Computed values

compound & symmetry & system & functional & remark & result & measured \\
\hline
AuCrS2 & R-3m & - & PBEsol+U & - & largest spin moment on one atom 2.762 μB & - \\
Al$_{4}$Ga$_{3}$As$_{7}$ & R3m & ordered, space group R3m, 29% unlike pairs & DFT-LDA & - & theoretical band gap 0.70 eV & - \\
TiWN$_{2}$ & P$\bar{6}$m2 & under an applied pressure of 7.5 GPa & GGA-PBE & - & volume 9.8 Å³ per atom & - \\
HfO$_{2}$ & P4$_{2}$/nmc & under an applied pressure of 20 GPa & GGA-PBE & - & lattice constant a 3.506 Å; lattice constant c 5.011 Å; density 11.35 g/cm³; mean distance to the nearest neighbour 2.059 Å; shortest distance from O to its first shell of neighbours 2.059 Å; longest distance from O to its first shell of neighbours 2.059 Å & HfO2 (tetragonal, P42/nmc) at ambient pressure: density = 10.1 g/cm³ \\
LuBa$_{2}$Cu$_{3}$O$_{6}$ & P4/mmm & +1.6% [001] uniaxial strain & r²SCAN & - & energy relative to the unstrained cell 0.974 meV/atom; uniaxial stress, positive in tension 1.665 GPa & - \\
MnAu2 & I4/mmm & - & DFT-LDA & - & density of states within about 0.2 eV of the Fermi level 0.322 states/eV per atom; spin polarisation near the Fermi level -2.33 %; largest spin moment on one atom 3.578 μB & ordered moment = 3.04 μB (tetragonal, for Mn, 290 K) \\
Hf2GeSiO8 & I-4 & -2.4% biaxial strain in the (110) plane & GGA-PBEsol & doubtful & electron effective mass 1.44 electron masses & - \\
NiFe & Fmmm & -2% [100] uniaxial strain & GGA-PBEsol & - & volume 10.7 Å³ per atom & unstrained NiFe (P4/mmm): volume = 11.49 Å³/atom (diffraction) \\
Ga6PNAs4 & Pmm2 & - & PET-OMat-S (machine-learned potential) & - & volume 20.9 Å³ per atom & - \\
InAlS3 & Cm & - & optB88-vdW & doubtful: it includes the strain energy of another functional's geometry & formation energy -0.93 eV per atom & - \\
B2PAs & P-4m2 & - & r²SCAN & - & bulk modulus 156 GPa & - \\
PbNiCl4 & C2/m & -4.5% biaxial strain in the (100) plane, other dimensions held & rev-vdW-DF2 & - & largest spin moment on one atom 1.423 μB; energy relative to the unstrained cell 31.93 meV/atom; mean in-plane stress, positive in tension -4.834 GPa & - \\